First-principles data

We ran bond-order (force field) on zinc-blende CdTe (space group F-43m) (-0.8% uniaxial strain along [110]) and found that its atomic volume is 34.0 Å³/atom. In experiments on unstrained CdTe (F-43m), the volume is 34.01 Å³/atom (diffraction).

When SnYCu (space group P63mc) is calculated with OFR2, the atomic volume is 21.0 Å³/atom.

We ran r²SCAN on V2NbC (space group Cmcm) and found that its atomic volume is 11.8 Å³/atom.

We ran GGA-PBEsol on ZrTi4N4 (space group I4/m) and found that its atomic volume is 10.8 Å³/atom.

We ran vdW-DF3-opt2 on Ba3Se (space group R-3m) and found that its atomic volume is 50.6 Å³/atom.

When RbCsH4P2 (space group Pm) is calculated with GGA-PBEsol, the atomic volume is 23.5 Å³/atom.

When In7NP6 (space group R3m) is calculated with r²SCAN, the atomic volume is 24.2 Å³/atom.

When Pt6MoMg (space group P4/mmm) is calculated with SOGGA, the atomic volume is 14.8 Å³/atom.

We ran r²SCAN+D3(BJ) on AuPS2 (space group Cm) (+1.6% uniaxial strain along [001]) and found that its atomic volume is 21.8 Å³/atom.

We ran r²SCAN+SOC on Sc2RuPd (space group Fm-3m) and found that its atomic volume is 16.9 Å³/atom.

When ordered Ta0.5Nb0.5As (space group Pc) is calculated with r²SCAN, the atomic volume is 17.5 Å³/atom.

We ran PBEsol+D3 on GaAlBaO4 (space group Cc) and found that its atomic volume is 15.1 Å³/atom.

We ran PET-MAD-S 1.6 (machine-learned potential) on MgSc2Zr (space group P4mm) and found that its atomic volume is 23.9 Å³/atom.

We ran r²SCAN on PbVO2 (space group R-3m) (-2% uniaxial strain along [11-20]) and found that its atomic volume is 14.5 Å³/atom.

We ran AM05 on NbLaCa2O6 (space group C2/m) and found that its atomic volume is 14.2 Å³/atom.

We ran SevenNet-0 (machine-learned potential) on Mn4NbTi (space group F-43m) and found that its atomic volume is 13.0 Å³/atom.

We ran PET-MAD-S 1.6 (machine-learned potential) on Sn2Nb (space group I4/mcm) and found that its atomic volume is 22.5 Å³/atom. As measured, Sn2Nb (Fddd) has a volume of 22.12 Å³/atom (diffraction).

We ran r²SCAN+D4 on rock-salt ZnO (space group Fm-3m) and found that its atomic volume is 9.6 Å³/atom. Measurements on ZnO (P63mc) find a volume of 11.90 Å³/atom (298 K, diffraction).

We ran GGA-PBEsol on Ca3Sr3GeO8 (space group C2/m) (+3% biaxial strain in the (001) plane) and found that its atomic volume is 15.8 Å³/atom.

When ZnAgHfMg (space group F-43m) is calculated with BEEF-vdW, the atomic volume is 18.6 Å³/atom.

When BiCaO3 (space group R3) (at 15 GPa) is calculated with r²SCAN, the atomic volume is 13.0 Å³/atom.

When Ga2Sb (space group P63/mmc) (+2.4% uniaxial strain along [0001]) is calculated with optB86b-vdW, the atomic volume is 22.5 Å³/atom.

When Mg2ZnO3 (space group C2/c) is calculated with PET-OMat-S+D3(BJ) (machine-learned potential), the atomic volume is 9.5 Å³/atom.

When CdAl (space group P-3m1) (2 + 2 superlattice) is calculated with HSE12s, the atomic volume is 20.0 Å³/atom.